First-principles data

Compound & Space group & System & measured & Functional & Remark & Result \\
\hline
V-doped polar orthorhombic (Pca2_1) HfO₂ with V on 12.5% of the cation sites and compensating vacancies on 3.12% of the cation sites & - & stress-free, one quasi-random Hf27V4O64 cell & - & DFT-r2SCAN & not checked against measurements & lattice constant a 5.305 Å; lattice constant b 4.984 Å; lattice constant c 5.063 Å \\
Ge-doped rutile TiO₂ (3 Ge replacing Ti in 8 formula units) & - & one quasi-random cell, stress-free, space group C2/m, the ideal rutile cell's axes a ≤ b & - & r2SCAN+rVV10 & not checked against measurements & lattice constant a 4.518 Å; lattice constant b 4.518 Å; lattice constant c 2.932 Å; volume per formula unit 29.92 Å³; largest deviation of a cell angle from 90° 0.2 degrees \\
polar orthorhombic (Pca21) HfO2 with Ga on 12.5% of the cation sites and Ta on 12.5% of the cation sites & - & stress-free, one quasi-random Hf24Ga4Ta4O64 cell & - & DFT-PBEsol & not checked against measurements & lattice constant a 5.246 Å; lattice constant b 4.964 Å; lattice constant c 5.010 Å \\
La₂SnZn₅ & Cmcm & axes a < c < b & a = 4.551, b = 16.753, c = 9.134 Å (200 K, diffraction, on the paper's own axes) & DFT-r2SCAN & - & lattice constant a 4.541 Å; lattice constant b 16.722 Å; lattice constant c 9.101 Å \\
AlN (wurtzite, overall cation-site occupancy: Mg 12.5%, Zr 12.5%, dopants in full columns along c) & - & stress-free, Al36Mg6Zr6N48 cell & - & r2SCAN+rVV10 & not checked against measurements & lattice constant a 3.210 Å; lattice constant c 5.003 Å \\
zinc blende ZnO with In on 4.17% of the cation sites and compensating vacancies on 2.08% of the cation sites & - & stress-free, one quasi-random Zn45In2O48 cell & - & DFT (LDA) & not checked against measurements & lattice constant a 4.509 Å \\
Ge-substituted Zn₀.₆₇Mg₀.₃₃O in the rocksalt structure (cation-site occupancy: 2.08% Ge, 2.08% compensating vacancies) & - & stress-free, one quasi-random Zn30Mg16GeO48 cell & - & DFT (LDA) & not checked against measurements & lattice constant a 4.193 Å \\
rutile TiO₂ & - & (111) film at -2% biaxial strain, space group C2/m, the ideal rutile cell's axes a ≤ b & - & DFT (LDA) & not checked against measurements & lattice constant a 4.486 Å; lattice constant b 4.486 Å; lattice constant c 2.928 Å; volume per formula unit 29.44 Å³; largest deviation of a cell angle from 90° 1.3 degrees \\
L12 LaTl3 & Pm-3m & - & a = 4.799 Å (experimental value quoted from Havinga et al. 1970) & DFT-r2SCAN & - & lattice constant a 4.864 Å \\
CZr & Fm-3m & - & a = 4.683 Å (NaCl type, 296 K) & DFT-r2SCAN & - & lattice constant a 4.712 Å; formation energy (against diamond) -1.06 eV per atom \\
AlN (wurtzite), Sc content 20.8% of cation sites & - & stress-free, one quasi-random Al38Sc10N48 cell & - & DFT-HSE06 & - & lattice constant a 3.200 Å; lattice constant c 5.002 Å \\
In-substituted Ga₀.₇₅Sc₀.₂₅N in the rocksalt structure (In cation-site fraction 16.7%) & - & stress-free, one quasi-random Ga28Sc12In8N48 cell & - & r2SCAN+rVV10 & not checked against measurements & lattice constant a 4.369 Å \\
Gd-substituted Al₀.₈₃Sc₀.₁₇N in the rocksalt structure (Gd cation-site fraction 4.17%) & - & stress-free, one quasi-random Al38Sc8Gd2N48 cell & - & DFT-r2SCAN & not checked against measurements & lattice constant a 4.189 Å \\
180° domain wall on the (010) plane of Pca2_1 Hf₀.₈₂₁Ti₀.₁₇₉O₂ & - & with the tetragonal pattern reversed and the polar layers in register, which is locally Pbca, one random arrangement of 168 sites & - & r2SCAN+rVV10 & - & lattice constant a (of a single domain) 5.216 Å; lattice constant b (of a single domain) 4.962 Å; lattice constant c (of a single domain) 5.004 Å \\
Ca₂Cu₆P₅ & I4/mmm & - & a = 4.015, c = 24.657 Å & DFT-r2SCAN & - & lattice constant a 3.986 Å; lattice constant c 24.484 Å \\
LiPd & P-6m2 & - & a = 2.751, c = 4.227 Å (diffraction) & DFT-r2SCAN & - & lattice constant a 2.772 Å; lattice constant c 4.125 Å \\
polar orthorhombic (Pca21) ZrO2 with Se on 6.25% of the anion sites & - & stress-free, Zr32O60Se4 cell & - & DFT-r2SCAN & not checked against measurements & lattice constant a 5.359 Å; lattice constant b 5.148 Å; lattice constant c 5.201 Å \\
Y-substituted Al₀.₆₇Sc₀.₃₃N in the rocksalt structure (Y cation-site fraction 4.17%) & - & stress-free, one quasi-random Al30Sc16Y2N48 cell & - & r2SCAN+rVV10 & not checked against measurements & lattice constant a 4.257 Å \\
perovskite CaHfO3 & - & (001) film at +1% biaxial strain, space group P21/m, pseudocubic axes a ≤ b & - & DFT-PBEsol & not checked against measurements & lattice constant a 4.014 Å; lattice constant b 4.014 Å; lattice constant c 3.954 Å; volume per formula unit 63.68 Å³; mean bond angle at the anions that join octahedra 146.2 degrees; largest deviation of a cell angle from 90° 1.9 degrees \\
polar orthorhombic (Pca21) Hf0.5Zr0.5O2 with Y on 12.5% of the cation sites and compensating vacancies on 3.12% of the O sites & - & (111) film at +2% biaxial strain, one quasi-random Hf14Zr14Y4O62 cell & - & r2SCAN+rVV10 & not checked against measurements; the polar phase is strongly distorted & lattice constant a 5.278 Å; lattice constant b 5.124 Å; lattice constant c 5.151 Å \\
layered hexagonal (held flat) Ga0.75Sc0.25N with In on 2.08% of the cation sites & - & stress-free, one quasi-random Ga35Sc12InN48 cell & - & DFT-r2SCAN & not checked against measurements & lattice constant a 3.425 Å; lattice constant c 4.608 Å \\
wurtzite GaN with Li on 4.17% of the cation sites and Hf on 8.33% of the cation sites & - & stress-free, one quasi-random Ga42Hf4Li2N48 cell & - & DFT-HSE06 & not checked against measurements & lattice constant a 3.221 Å; lattice constant c 5.199 Å \\
Sr₃Ti₂O₇:Ca (Ruddlesden-Popper structure, 4 Ca in place of Sr per 2 f.u.) & - & lowest arrangement found, stress-free, space group Cmc21, the ideal Ruddlesden-Popper cell's axes a ≤ b & - & DFT-PBEsol & not checked against measurements & lattice constant a 3.876 Å; lattice constant b 3.876 Å; lattice constant c 19.277 Å; volume per formula unit 144.76 Å³; mean bond angle at the anions that join octahedra 165.8 degrees; largest deviation of a cell angle from 90° 0.5 degrees \\
Li2PdIn & F-43m & - & - & DFT-r2SCAN & - & lattice constant a 6.3569 Å \\
Sn-doped polar orthorhombic (Pca2_1) HfO₂ with Sn on 6.25% of the cation sites and uncompensated vacancies on 3.12% of the O sites & - & stress-free, one quasi-random Hf30Sn2O62 cell & - & DFT-r2SCAN & not checked against measurements & lattice constant a 5.268 Å; lattice constant b 5.017 Å; lattice constant c 5.079 Å \\
polar orthorhombic (Pca21) ZrO2 with Ga on 6.25% of the cation sites, Sc on 6.25% of the cation sites and compensating vacancies on 3.12% of the O sites & - & stress-free, one quasi-random Zr28Ga2Sc2O62 cell & - & DFT (LDA) & not checked against measurements; the polar phase is strongly distorted & lattice constant a 5.192 Å; lattice constant b 5.017 Å; lattice constant c 5.030 Å \\
wurtzite AlN with Lu on 33.3% of the cation sites & - & stress-free, one quasi-random Al32Lu16N48 cell & - & DFT-r2SCAN & not checked against measurements & lattice constant a 3.316 Å; lattice constant c 5.126 Å \\
LuNi & Pnma & axes b < c < a & - & DFT-r2SCAN & - & lattice constant a 6.907 Å; lattice constant b 4.016 Å; lattice constant c 5.312 Å \\
vacancy-compensated Al-doped Pca2₁ ZrO₂, Al on 6.25% of cation sites and vacancies on 1.56% of O sites & - & stress-free, one quasi-random Zr30Al2O63 cell & - & r2SCAN+rVV10 & not checked against measurements & lattice constant a 5.257 Å; lattice constant b 5.044 Å; lattice constant c 5.069 Å \\
layered hexagonal (held flat) GaN with Sc on 41.7% of the cation sites & - & clamped to the wurtzite phase's (0001) plane at +1% biaxial strain, one quasi-random Ga28Sc20N48 cell & - & r2SCAN+rVV10 & not checked against measurements & lattice constant a 3.366 Å; lattice constant c 4.710 Å \\
Zn/Nb co-substituted GaN in the layered hexagonal phase, kept flat, with cation-site fractions of 4.17% and 2.08%, respectively & - & stress-free, one quasi-random Ga45Zn2NbN48 cell & - & DFT (LDA) & not checked against measurements & lattice constant a 3.284 Å; lattice constant c 4.687 Å \\
layered hexagonal (held flat) AlN with Ca on 16.7% of the cation sites and Ta on 8.33% of the cation sites & - & stress-free, one quasi-random Al36Ca8Ta4N48 cell & - & DFT (LDA) & not checked against measurements & lattice constant a 3.419 Å; lattice constant c 4.256 Å \\